Computed values

Zn3Zr3N (space group Fd-3m) by AM05 (remark: doubtful: it includes the strain energy of another functional's geometry) -> formation energy -0.81 eV per atom
Cd4HgZn2S7 (space group Cm), P substituting for S (site 3 of 7), 1 in 21 by r²SCAN -> lattice constant a 13.46 Å, lattice constant b 4.038 Å, lattice constant c 12.22 Å, mean distance from the doped site to its 4 nearest neighbours 2.412 Å, change in volume per atom -0.038 %
Na3Sr2CaSb2Bi (space group Amm2), (010) surface, 20.9 Å film by vdW-DF2 -> electron affinity 2.84 eV
YScCr2O8 (space group I-4m2), (100) surface, 10.4 Å film by DFT-LDA -> calculated band gap 0.00 eV
VMo2WS8 (space group P3m1), W_Mo^{0} center (site 1 of 2), 36-atom cell by r2SCAN+D3(BJ) -> density of states within about 0.4 eV of the Fermi level 0.104 states/eV per atom, spin polarisation near the Fermi level -49.35 %, net spin moment of the cell 2.89 μB, largest spin moment on one atom 0.947 μB
AuYO2 (space group P6_3/mmc), O_i^{0} center, 32-atom cell by r²SCAN -> largest shift of a host atom 0.423 Å
Ni2TiMgSb2 (space group I-42d), Te_Sb center, 12.5% Te by HSE -> calculated widest gap near the Fermi level 0.434 eV, calculated gap between filled and empty levels 0.000 eV [experimental value: undoped Ni2TiMgSb2 (alloy, F-43m): band gap 0.22 eV (thermal activation of electrical conductivity)]
Pd2RuSc3(101) slab (space group P4/mmm), 9.2 Å film by AM05 (remark: doubtful: it includes the strain energy of another functional's geometry) -> surface energy 2.06 J/m²
RbCd4P2As (space group R-3m), Se substituting for P, 12.5% Se by SG4 -> calculated gap between filled and empty levels 0.000 eV
Hf2Se3 (space group P-31c), neutral Hf interstitial, 40-atom cell, Hf-rich by r²SCAN -> formation energy 1.13 eV
Fe2Mg (space group Fd-3m), V_Fe^{0} center, 24-atom cell, Mg-rich by r²SCAN -> formation energy 1.60 eV
Ni2Y4SiGe3 (space group Cm) by rVV10 (remark: doubtful: it includes the strain energy of another functional's geometry) -> formation energy -0.73 eV per atom
BiAgBaSe3(010) slab (space group P2_1/m), 6.4 Å film by r2SCAN+D3(BJ)+SOC (remark: doubtful: it includes the strain energy of another functional's geometry) -> surface energy 0.67 J/m²
Rh6VTa (space group P4/mmm), Ti_Ta center, 1 in 4 by GGA-PBEsol -> density of states within about 0.4 eV of the Fermi level 0.655 states/eV per atom
Ga3Pd4Ca2Sb (space group P-4m2) by r2SCAN+SOC -> density of states within about 0.4 eV of the Fermi level 0.429 states/eV per atom
orthorhombic CaTiO3 (space group Pnma), Ta substituting for Ti, 25% Ta by SCAN -> calculated gap between filled and empty levels 0.000 eV